| Formula | Symmetry | Case | Theory | Remark | Result | observed |
|---|---|---|---|---|---|---|
| Mg₆S₅Se | P3̄m1, No. 164 | - | WC | doubtful: it includes the strain energy of another functional's geometry | energy of formation -1.47 eV/atom | - |
| W₂MoCr | Fm3̄m, No. 225 | - | GGA-PBEsol | - | volume 14.5 Å³/atom | - |
| Na₃InP₂ | Ibam, No. 72 | - | r²SCAN | - | calculated smallest direct gap 1.345 eV | Na3InP2 (P21/c): band gap 1.37 eV (powder, UV-Vis reflectance) |
| calcium indate | Fd3̄m, No. 227 | under biaxial strain of -2.4% in the (001) plane | DD-RSH-CAM | - | calculated band gap 4.99 eV | unstrained CaIn2O4 (orthorhombic, Pnma): band gap 3.88 eV (powder, diffuse reflectance) |
| ordered Mg₀.₇₅Zn₀.₂₅Se | R3̄m, No. 166 | - | GGA-PBEsol | - | elastic Debye temperature 358.3 K | - |
| zirconium diselenide | P6₃/mmc, No. 194 | - | rev-vdW-DF2 | - | volume 25.4 Å³/atom | - |
| ordered Sr₀.₅Ca₀.₅YAu₂Zn₂ | C2/m, No. 12 | biaxially strained by +2.4% in the (001) plane, cell otherwise fixed | GGA-PBEsol | without LO-TO splitting | top optical phonon 175 cm-1 | - |
| MgCdZnS₃ | R3m, No. 160 | - | r2SCAN-L | - | volume 22.4 Å³/atom | - |
| dipotassium ditelluride | Pbam, No. 55 | under biaxial strain of -0.8% in the (001) plane | SOGGA11 | doubtful | mean electronic relative permittivity 7.615; long-wavelength refractive index (mean over directions) 2.760 | - |
| YAu₂Ge₂ | I4/mmm, No. 139 | external pressure of 3 GPa | r²SCAN | - | change in volume -2.660 % | - |
| RbNaCdTe₂ | I4̄m2, No. 119 | - | GGA-PBEsol | - | volume 33.6 Å³/atom | - |
| YNbN₂ | P6₃/mmc, No. 194 | - | PET-OMat-S (machine-learned potential) | - | lowest optical phonon at the zone centre (negative if imaginary) 112.5 cm⁻¹ | - |
| InGaNAs | R3m, No. 160 | biaxially strained by -3% in the (0001) plane, cell otherwise fixed | r²SCAN | without LO-TO splitting | top optical phonon 593 cm-1 | - |
| Sr₂Bi₂O₂S₃ | C2/m, No. 12 | - | MACE-MPA-0+D3(BJ) (machine-learned potential) | - | shear modulus (Hill average) 22.99 GPa; Young's modulus (Hill average) 59.46 GPa; Poisson's ratio (Hill average) 0.293; longitudinal speed of sound in a polycrystal 3.627 km/s; transverse speed of sound in a polycrystal 1.963 km/s; elastic Debye temperature 231.7 K | - |
| Ca2BiSb2 | Immm | - | rMS-RPBEl | - | calculated band gap 0.00 eV | - |
| CaPt₃Ga₄ | P4/mmm, No. 123 | cell parameters taken from SrPt₃Ga₄ | r²SCAN | - | phonon-limited resistivity at 300 K 19.5 μΩ cm | - |
| AgAlCOCl4 | P-1 | - | HSE06+D3(BJ) | - | energy of formation -1.14 eV/atom | - |
| CaIn₃ | Pm3̄m, No. 221 | - | PBEsol+D3(BJ) | without LO-TO splitting | top optical phonon 206 cm-1 | - |
| CaPtCu₄ | P6̄m2, No. 187 | - | PET-OMAD-S (machine-learned potential) | - | volume 15.1 Å³/atom | - |
| NaIBr₆ | R3̄, No. 148 | - | HSE | doubtful | hole mass (harmonic mean over directions) 3.482 m_e | - |
| Sc₅InAlN₇ | R3m, No. 160 | - | r²SCAN | - | hole mass (harmonic mean over directions) 0.622 m_e | - |
| GaIn₃BAs₅ | Cm, No. 8 | - | HSE | - | energy of formation -0.19 eV/atom | - |
| aluminum niobate | Cmmm, No. 65 | - | HSE | - | bulk modulus 232 GPa | - |
| TiTaMg₂ | P4/mmm, No. 123 | cell parameters taken from TiTaIn₂ | GGA-PBEsol | - | calculated band gap 0.00 eV | - |
| ScZrRuCu | P4mm, No. 99 | - | GGA-PBEsol | - | phonon-limited resistivity at 300 K 26.8 μΩ cm | - |
| ZrRhPdAu | Pmmm, No. 47 | - | vdW-DF-cx | - | volume 16.1 Å³/atom | - |
| Pb₂ZnO₂Cl₂ | C2/m, No. 12 | - | rVV10 | - | energy of formation -1.44 eV/atom | - |
| ordered Ge₀.₂Si₀.₈C | I4̄m2, No. 119 | - | PET-OMAD-S (machine-learned potential) | - | elastic constant C44 211.5 GPa; Poisson's ratio (Hill average) 0.184; Vickers hardness (empirical estimate) 24.87 GPa; longitudinal speed of sound in a polycrystal 10.55 km/s; transverse speed of sound in a polycrystal 6.563 km/s; elastic Debye temperature 979.1 K | - |
| PbTi2SnO6 | Amm2 | - | LDA | doubtful: it includes the strain energy of another functional's geometry | energy of formation -2.67 eV/atom | - |
| ordered KI₀.₅Br₁.₅ | C2/m, No. 12 | - | GGA-PBEsol | - | mean distance from Br to its nearest neighbour 2.917 Å; mean distance from I to its nearest neighbour 2.702 Å | - |
| lithium zinc phosphide | P6₃mc, No. 186 | - | r²SCAN | - | hole mass (harmonic mean over directions) 0.265 m_e | - |
| Ti4VPd3 | P4/mmm | - | HISS | - | volume 15.2 Å³/atom | - |